Calculated properties

Ga₂Fe₅Si (space group I4/mmm) was studied in SevenNet-0 (machine-learned potential), where its min. optical phonon freq. at Γ (imag. as negative) equals 103.6 cm⁻¹.
Within SCAN+rVV10, PbMgNaCs (space group Ama2) is found to have a calculated band gap of 0.0 eV.
Within DFT (PBEsol), ordered Sn₀.₇₅Ge₀.₂₅O₂ (space group Immm) (constrained to the V₃GeO₈ lattice) is found to have a calculated band gap of 3.0 eV.
Within vdW-DF-cx, Zr₂Nb₂CN₃ (space group R3̄m) is found to have a mean atomic volume of 11 Å3/atom.
ordered Cu₂ZnSi₀.₅Ge₀.₅S₄ (space group Amm2) was studied in HSE12s, where its calculated smallest direct gap equals 2.128 eV.
Within HSE06@PBE, calcite-type InBO₃ (uniaxially strained by -2% along [11̄00]) is found to have a calculated band gap of 4.6 eV. When unstrained InBO3 (R-3c) is measured, the band gap is 5.4 eV (powder).
Within DFT (PBEsol), BiY₃O₆ (space group R3̄) is found to have an enthalpy of formation of -3.0 eV per atom.
Within HSE06+D3, GeH₃Cl (space group Cmc2₁) (at 1 gigapascals) is found to have a lattice parameter a of 6.905 Å, a unit cell dimension b of 5.386 Å, a c of 8.129 Å, a volumetric mass density of 2.441 g/cm³, a mean NN distance of 1.650 Å and a minimum first-shell distance around Ge of 1.512 Å.
In2Al4As5Sb (space group P3m1) was studied in HSE06 hybrid DFT, where its calculated smallest direct gap equals 1.145 eV and its hole effective mass (harmonic mean over directions) equals 0.262 m_0.
Mg₂C₃ (space group C2/m) was studied in r2SCAN meta-GGA, where its mean atomic volume equals 11 Å3/atom.
Within r²SCAN+D3(BJ), VPtHfS₆ (space group P312) (remark: doubtful) is found to have a DOS near EF (about ±0.2 eV) of 0.263 states/eV per atom.
Zn₃NaKO₄ (space group Cm) ((001) plane strained biaxially by +1.5%) was studied in r2SCAN meta-GGA, where its lattice parameter a equals 12.00 Å, its unit cell dimension b equals 3.421 Å, its c equals 8.341 Å, its volumetric mass density equals 4.385 g/cm³, its mean NN distance equals 2.057 Å and its minimum first-shell distance around Zn equals 1.907 Å.
SnSe (space group I4/mmm) was studied in r²SCAN+rVV10, where its DOS near EF (about ±0.2 eV) equals 0.064 states/eV per atom.
Within PET-MAD-S 1.6 (machine-learned potential), WCaSe₄ (space group I4₁/a) is found to have a min. optical phonon freq. at Γ (imag. as negative) of 41.00 cm⁻¹.
Co₅Ca (space group P6/mmm) (+1.2% shear, axes [112̄0] and [11̄00]) was studied in PBEsol+DMFT, where its highest long-lived on-site d-electron moment in the paramagnetic (PM) phase equals 0.933 μB, its largest instantaneous d-electron local moment equals 1.597 μB and its mass enhancement factor equals 2.657.
Within MACE-MPA-0 (machine-learned potential), PdTa₄ (space group Fmmm) is found to have a compression modulus of 199 GPa.